{"compound": "β-MnO2", "space_group": "P42/mnm", "expt.": "ordered moment 2.34 μB (for Mn)", "method": "MS-PBEl", "density of states within about 0.4 eV of the Fermi level [states/eV per atom]": 0.045, "largest spin moment on one atom [μB]": 2.611}
{"compound": "TaNb2W8", "space_group": "C2/m", "system": "(001) surface, 13.7 Å film", "method": "r2SCAN meta-GGA", "work function [eV]": 3.85}
{"compound": "BaMg2S3", "space_group": "Immm", "method": "HSE06 hybrid DFT", "theoretical widest gap near the Fermi level [eV]": 2.936, "theoretical gap between filled and empty levels [eV]": 2.936}
{"compound": "Ta3W", "space_group": "R-3m", "system": "neutral tantalum-on-tungsten antisite, 32-site supercell", "method": "HSE06 hybrid DFT", "density of states within about 0.4 eV of the Fermi level [states/eV per atom]": 0.856}
{"compound": "MgLa2GeO6", "space_group": "R-3", "system": "tantalum substituting for magnesium, 1/4 substitution", "method": "DD-RSH-CAM", "theoretical widest gap near the Fermi level [eV]": 4.418, "theoretical gap between filled and empty levels [eV]": 2.285, "net spin moment of the cell [μB]": 3, "largest spin moment on one atom [μB]": 1.254}
{"compound": "MnFe2CuTe4", "space_group": "P-42m", "method": "DFT (PBEsol)", "remark": "not the ground state; doubtful: the cell and its end members may not have kept one structure", "energy of mixing from MnCu3Te4 and MnFe3Te4 in the P-43m structure [meV/atom]": 8.493}
{"compound": "CaIrFeGe2", "space_group": "I-4m2", "system": "(100) facet, 6.1 Å thick film", "method": "r2SCAN meta-GGA", "theoretical band gap [eV]": 0.00}
{"compound": "Zr2Pd2Cu2GaAl", "space_group": "P-4m2", "system": "neutral Pd-on-Cu antisite, 32-atom cell, from the pure elements", "method": "HSE06 hybrid DFT", "remark": "doubtful: it includes the strain energy of another functional's geometry", "formation energy [eV]": -0.83}
{"compound": "MgSc4Al5", "space_group": "P4/mmm", "system": "(101) facet, 9.3 Å thick film", "method": "DFT (PBEsol)", "work function [eV]": 3.65}
{"compound": "In4Sn", "space_group": "C2/m", "system": "magnesium substituting for tin, 1/6 substitution", "method": "r2SCAN meta-GGA", "density of states within about 0.4 eV of the Fermi level [states/eV per atom]": 0.431}
{"compound": "CsAu2As", "space_group": "Cmcm", "method": "HSE06 hybrid DFT", "volume [Å³ per atom]": 34.5}
{"compound": "CoNi", "space_group": "Pnma", "system": "(100) facet, 8.5 Å thick film", "method": "rev-vdW-DF2", "net magnetic moment [μB per atom]": 1.19}
{"compound": "RhNi3", "space_group": "Pm-3m", "method": "PBEsol+DMFT", "largest lasting moment of a d shell in the paramagnet [μB]": 0.247, "largest instantaneous moment of a d shell [μB]": 1.223, "mass enhancement of the quasiparticles": 1.779}
{"compound": "Ti3Zn2Ga", "space_group": "P4/mmm", "method": "HSE06 hybrid DFT", "theoretical band gap [eV]": 0.00}
{"compound": "Cs2CaCd2Te4", "space_group": "P-1", "system": "rubidium substituting for cesium, 1/8 substitution", "method": "HSE06 hybrid DFT", "theoretical widest gap near the Fermi level [eV]": 2.339, "theoretical gap between filled and empty levels [eV]": 2.339}
{"compound": "TiCo8", "space_group": "I4/mmm", "system": "neutral cobalt vacancy (next to 11 Co and 1 Ti), 27-site supercell", "method": "SOGGA", "remark": "doubtful", "density of states within about 0.4 eV of the Fermi level [states/eV per atom]": 1.183, "spin polarisation near the Fermi level [%]": -62.31, "net spin moment of the cell [μB]": 31.97, "largest spin moment on one atom [μB]": 1.573}
{"compound": "alpha-Ta5Si3", "space_group": "I4/mcm", "system": "Fe substituting for Ta (site 3 of 3), 5% Fe", "method": "HSE06 hybrid DFT", "density of states within about 0.4 eV of the Fermi level [states/eV per atom]": 0.272, "spin polarisation near the Fermi level [%]": -0.33, "net spin moment of the cell [μB]": 3.74, "largest spin moment on one atom [μB]": 3.350}
{"compound": "HfGeO4", "space_group": "I41/a", "system": "(101) surface, 8.8 Å film", "method": "r2SCAN meta-GGA", "electron affinity [eV]": 2.44}
{"compound": "La6SiP2S3", "space_group": "C2/m", "system": "neutral P vacancy, 36-atom cell, from the pure elements", "method": "DFT (PBEsol)", "remark": "doubtful: it relaxed to a cell whose proportions differ from the given one's by over 8%", "formation energy [eV]": 3.80}
{"compound": "YCuTe2", "space_group": "P2/m", "system": "phosphorus substituting for tellurium (next to 2 Cu), 1/16 substitution", "method": "r2SCAN meta-GGA", "lattice constant a [Å]": 6.881, "lattice constant b [Å]": 4.288, "lattice constant c [Å]": 7.469, "mean distance from the doped site to its 2 nearest neighbours [Å]": 2.258, "change in volume per atom [%]": -1.788}
{"compound": "Zn2SnGeAs4", "space_group": "I-4", "system": "(100) facet, 14.4 Å thick film", "method": "HSEsol", "remark": "doubtful: it includes the strain energy of another functional's geometry", "surface energy [J/m²]": 0.96}
{"compound": "Cd2HgZn3Se6", "space_group": "Cm", "system": "chlorine substituting for selenium (next to 1 Cd, 2 Hg and 1 Zn), 1/18 substitution", "method": "DFT (PBEsol)", "substitution energy [eV]": 0.31}
{"compound": "Y2IrSi2", "space_group": "P4/mbm", "method": "r2SCAN meta-GGA", "formation energy [eV per atom]": -1.03}
{"compound": "dichromium carbide", "space_group": "R-3m", "system": "(11-20) facet, 5.5 Å thick film", "method": "r2SCAN meta-GGA", "density of states within about 0.2 eV of the Fermi level [states/eV per atom]": 1.086}